HgTiO3 (R-3c): theory against experiment

Lattice constant a. Calculations give 5.367 Å with PBEsol. Experiment gives 5.378 Å (X-ray diffraction).

Lattice constant c. Calculations give 13.63 Å with PBEsol. Experiment gives 13.604 Å (X-ray diffraction).